DFT results

DFT (PBEsol) predicts that Cd3B2Ge3C2 (P-6m2) has a density of 6.524 g/cm³, a mean nearest-neighbour (NN) spacing of 2.189 Å, an a-axis length of 3.588 Å, a length of lattice vector c of 13.71 Å and an avg. 1NN shell distance (Cd site) of 2.438 Å. MACE-MPA-0 (machine-learned potential) gives B2 PdAl (Pm-3m) (under biaxial strain of -0.5% in the (110) plane) a strain energy per atom of 0.543 meV atom⁻¹ and a ⟨σ∥⟩ (tension positive) of -1.226 GPa. WC predicts that LaYCo4P4 (C2/m) (no spin) has a calculated bandgap of 0.00 eV. LAK predicts that CdMnSe2 (Cm) has a largest single-site spin moment (m_max) of 4.356 Bohr magnetons. r2SCAN meta-GGA predicts that ordered Sn1.5Ge1.5As4 (R3) (under uniaxial strain of -2% in the [0001] direction) has a strain energy per atom of 2.894 meV atom⁻¹ and a uniaxial tensile stress (negative in compression) of -1.816 GPa. PBEsol+SOC predicts that GaAl2 (P-3m1) (under uniaxial strain of -1.5% in the [0001] direction) has a N(E) within ~0.2 eV of EF of 0.397 states/eV per atom and a ⟨vF⟩ of 14.16 10⁵ m/s. DFT (PBE) predicts that BaBe3O4 (P-62c) (on the lattice of SrBe3O4) has a mean nearest-neighbour (NN) spacing of 1.706 Å and an average distance from the Ba site to its 17 nearest neighbors of 2.875 Å. GW (G₀W₀@LDA) predicts that wurtzite AlP (P63mc) (at 1 GPa) has a calculated bandgap of 2.78 eV. As measured, AlP (F-43m) at ambient pressure has a band gap of 2.5 eV (4 K, excitonic edge of the indirect gap). revPBE gives bcc elemental barium a Poisson's ratio (Voigt–Reuss–Hill average) of 0.192, a polycrystalline longitudinal sound velocity of 2.070 km s⁻¹, a polycrystalline transverse sound velocity of 1.278 km s⁻¹ and a θD from the mean sound velocity of 103.3 K. Experimentally, it has a Poisson's ratio of 0.276 (bcc (A2)), a longitudinal speed of sound of 2080 m/s, or 2.08 km/s (295 K), a transverse speed of sound of 1160 m/s, or 1.16 km/s (295 K) and a Debye temperature of 110 K (low temperature). r2SCAN meta-GGA gives CuAl7 (C2/m) a N(E) within ~0.2 eV of EF of 0.352 states/eV per atom. GLLB-SC predicts that scheelite-type NaO4I (I41/a) (+3% biaxial strain in the (001) plane, other dimensions held) has an average electron effective mass of 0.86 mₑ. DFT-LDA gives Hf2Si3C3Sn2 (R3m) a cell volume per atom of 15.7 Å3/atom.